Task: estimate the r²SCAN result for LaPtP [I4$_1$md].
Answer: formation energy -1.55 eV per atom

Q: What does r²SCAN+U+rVV10 shifted to the HSE06 gap give for PbMoCl$_6$ [C2/c]?
A: The computed absorption onset relative to the band gap is 0.07 eV, the direct optical absorption onset E$_{onset}$ at 10 μm⁻¹ is 2.43 eV, the optical absorption coefficient for vertical transitions at a wavelength of 589 nm is 0.28 per μm and the ideal solar cell efficiency η (thickness L = 0.5 μm, direct absorption) is 21.0 %.

Task: estimate the r²SCAN result for BaCaAl [I4mm].
Answer: DOS at E$_F$ 0.36 per eV per atom

Task: estimate the r²SCAN result for YScRh [Pnma].
Answer: mean atoms-in-molecules (AIM) basin volume for Y 17.5 Å^3, mean atoms-in-molecules (AIM) basin volume for Sc 12.9 Å^3 and mean atoms-in-molecules (AIM) basin volume for Rh 36.0 Å^3

Q: What does r²SCAN give for Ni$_3$Au$_2$In$_2$ [R$\bar{3}$m]?
A: The average Bader charge of Ni is -0.09 e, the average Bader charge of Au is -0.45 e and the average Bader charge of In is 0.59 e.

Q: What does r²SCAN give for Ag$_2$Zn$_8$Ga [C2/m]?
A: The formation energy is 0.03 eV per atom.

Task: estimate the r²SCAN+U result for FeSn$_2$F$_6$ [P2$_1$/c].
Answer: Fe 3d electron count per atom (filled states) 6.1, normalized first moment of the occupied Fe 3d projected density of states about the VBM -3.25 eV, Sn 5s electron count per atom (filled states) 1.7, normalized first moment of the occupied Sn 5s projected density of states about the VBM -4.20 eV, Sn 5p electron count per atom (filled states) 0.8 and normalized first moment of the occupied Sn 5p projected density of states about the VBM -4.21 eV

Task: estimate the r²SCAN+U result for Sr$_3$NiInO$_6$ [C2/c].
Answer: computed VBM–CBM gap 0.83 eV

Task: estimate the r²SCAN result for YHfCu$_6$ [Pmm2].
Answer: optical reflectivity R at 450 nm 47 %, optical reflectivity R at 550 nm 53 %, optical reflectivity R at 633 nm 57 % and optical reflectivity R at 650 nm 57 %

Q: What does r²SCAN give for NaVN$_2$ [I$\bar{4}$2d]?
A: The V quadrupolar coupling magnitude is 0.088 MHz, the highest V NQR frequency is 0.019 MHz, the EFG tensor eigenvalue V$_{zz}$ for N is -1.08 ×10²¹ V/m², the EFG asymmetry (N) is 0.62, the N quadrupolar coupling magnitude is 0.536 MHz and the highest N NQR frequency is 0.485 MHz.

Q: What does HSE06 give for KBa$_2$Ga$_2$F$_{11}$ [I4/mmm]?
A: The computed VBM–CBM gap is 8.71 eV.

Task: estimate the r²SCAN result for BiScS2 [R-3m].
Answer: λ at the reflectance dip 740 nm and reflectivity at the dip wavelength 26 %

Task: estimate the r²SCAN+rVV10 result for Sr$_2$IrZn [R3m] (remark: metallic, and in good metals electrons carry most of the heat).
Answer: r²SCAN Wiedemann-Franz electronic thermal conductivity κ$_{el}$ at 300 K 33 W m-1 K-1, B/G ratio 2.54, longitudinal wave velocity 2.78 km s⁻¹, transverse sound velocity 1.41 km s⁻¹, average acoustic velocity 1.58 km s⁻¹, T$_{Debye}$ 148 K and amorphous limit of the lattice thermal conductivity 0.31 W m-1 K-1

Task: estimate the r²SCAN result for Zr$_4$In$_2$BN [P$\bar{3}$m1].
Answer: Zr 4d electron count per atom (filled states) 2.8, E$_F$-referenced center of mass of the occupied Zr 4d partial DOS -2.15 eV, In 5s electron count per atom (filled states) 1.2, E$_F$-referenced center of mass of the occupied In 5s partial DOS -5.23 eV, In 5p electron count per atom (filled states) 2.2 and E$_F$-referenced center of mass of the occupied In 5p partial DOS -2.21 eV

Task: estimate the r²SCAN result for Zr2Pd3Au3 [R32].
Answer: optical reflectivity R at 450 nm 44 %, optical reflectivity R at 550 nm 57 %, optical reflectivity R at 633 nm 55 % and optical reflectivity R at 650 nm 55 %

Q: What does r²SCAN give for Sr$_2$MgRh$_4$Sn$_3$ [P$\bar{4}$m2]?
A: The distance between the nearest rhodium and tin atoms is 2.62 Å, the distance between the nearest magnesium and rhodium atoms is 2.66 Å and the distance between the nearest strontium and tin atoms is 3.42 Å.

Task: estimate the r²SCAN result for NiPd3Cu12 [P4/mmm].
Answer: shortest Cu–Cu bond length 2.49 Å, distance between the nearest nickel and copper atoms 2.49 Å and distance between the nearest palladium and copper atoms 2.58 Å

Task: estimate the r²SCAN result for La$_2$ScPt$_4$Zn$_3$ [P$\bar{4}$m2].
Answer: optical reflectivity R at 450 nm 40 %, optical reflectivity R at 550 nm 50 %, optical reflectivity R at 633 nm 54 % and optical reflectivity R at 650 nm 55 %

Task: estimate the r²SCAN result for NaAcCd$_2$O$_4$ [I4/mmm].
Answer: EFG tensor eigenvalue V$_{zz}$ for Ac 13.2 ×10²¹ V/m² and EFG asymmetry (Ac) 0.00

Task: estimate the r²SCAN result for MoNi$_4$Pd$_3$ [I4/mmm].
Answer: ratio of absorption cross-section to particle volume for a small sphere suspended in water at wavelengths of 400 to 700 nm 10 μm²/μm³ and ratio of absorption cross-section to particle volume for a small sphere suspended in water at wavelengths of 700 to 1350 nm 2.6 μm²/μm³

Q: What does r²SCAN+SOC give for Ce$_2$Te$_7$O$_{17}$Br$_2$ [P2/c]?
A: The spin-orbit-induced spin splitting in the valence band is 0.00 meV, the coefficient α of the SOC-induced valence-band spin splitting is 0.00 eV Å, the conduction band spin-splitting energy is 0.00 meV and the CB spin-splitting coefficient α is 0.00 eV Å.

Q: What does r²SCAN+rVV10 give for HgC$_3$NH$_4$Br$_2$ [P$\bar{1}$]?
A: The average Bader charge of N is -1.30 e, the average Bader charge of H is 0.07 e, the average Bader charge of Hg is 0.76 e, the average Bader charge of C is 0.36 e and the average Bader charge of Br is -0.41 e.

Q: What does r²SCAN give for Y$_2$Fe$_2$CP$_2$ [C2/m]?
A: The EFG tensor eigenvalue V$_{zz}$ for Y is 3.84 ×10²¹ V/m², the EFG asymmetry (Y) is 0.60, the EFG tensor eigenvalue V$_{zz}$ for Fe is 1.77 ×10²¹ V/m², the EFG asymmetry (Fe) is 1, the EFG tensor eigenvalue V$_{zz}$ for C is -2.27 ×10²¹ V/m² and the EFG asymmetry (C) is 0.29.

Q: What does r²SCAN give for MgCrTiS$_4$ [Imma]?
A: The Cr 3d projected DOS at the Fermi level (states/eV per Cr atom) is 0.080, the Ti 3d projected DOS at the Fermi level (states/eV per Ti atom) is 1.00 and the S 3p projected DOS at the Fermi level (states/eV per S atom) is 0.035.

Task: estimate the r²SCAN result for double perovskite Eu$_2$MgIrO$_6$.
Answer: EFG tensor eigenvalue V$_{zz}$ for Mg -0.30 ×10²¹ V/m², EFG asymmetry (Mg) 0.72, Mg quadrupolar coupling magnitude 1.43 MHz and highest Mg NQR frequency 0.395 MHz

Task: estimate the r²SCAN+U result for Cu$_7$V$_6$O$_{19}$ [P$\bar{1}$].
Answer: pressure coefficient of the band gap dE_g/dP -2.0 meV/GPa, computed band gap volume deformation potential 0.31 eV, computed rate of change of the minimum vertical gap with the natural logarithm of volume 0.07 eV and B 151 GPa

As measured, GaNbO4 (C2) has a volume of 12.59 Å³/atom (diffraction).
Task: estimate the r²SCAN result for GaNbO$_4$ [I4$_1$md].
Answer: V/N 10.9 Å³/atom

Task: estimate the r²SCAN+rVV10 shifted to the HSE06 gap result for Cs3K(TeO3)2 [P-3m1].
Answer: long-wavelength refractive index 1.75, electronic dielectric constant 3.06, index of refraction n for 589 nm light 1.78, optical anisotropy Δn in the long-wavelength limit 0.071, birefringence at a wavelength of 589 nm 0.081 and Abbe number V$_d$ 30

Q: What does r²SCAN give for Sc2TiPt3 [Immm]?
A: The Sc 3d electron count per atom (filled states) is 1.8, the E$_F$-referenced center of mass of the occupied Sc 3d partial DOS is -2.44 eV, the Ti 3d electron count per atom (filled states) is 2.8, the E$_F$-referenced center of mass of the occupied Ti 3d partial DOS is -2.86 eV, the Pt 5d electron count per atom (filled states) is 9.0 and the E$_F$-referenced center of mass of the occupied Pt 5d partial DOS is -3.86 eV.

Q: What does r²SCAN+rVV10 give for CsCuZnTe2 [Cmme]?
A: The average Bader charge of Cs is 0.79 e, the average Bader charge of Cu is 0.14 e, the average Bader charge of Zn is 0.60 e and the average Bader charge of Te is -0.76 e.

Q: What does r²SCAN+rVV10 give for CaPbSe$_2$ [P4/mmm]?
A: The V/N is 27.6 Å³/atom.

Task: estimate the r²SCAN result for La$_2$NSe [R$\bar{3}$m].
Answer: daylight transmission at 10 nm thickness 85 %, width of the hyperbolic region 0.00 eV and average interband dielectric loss factor ε″ over the 800–2500 nm band 8.9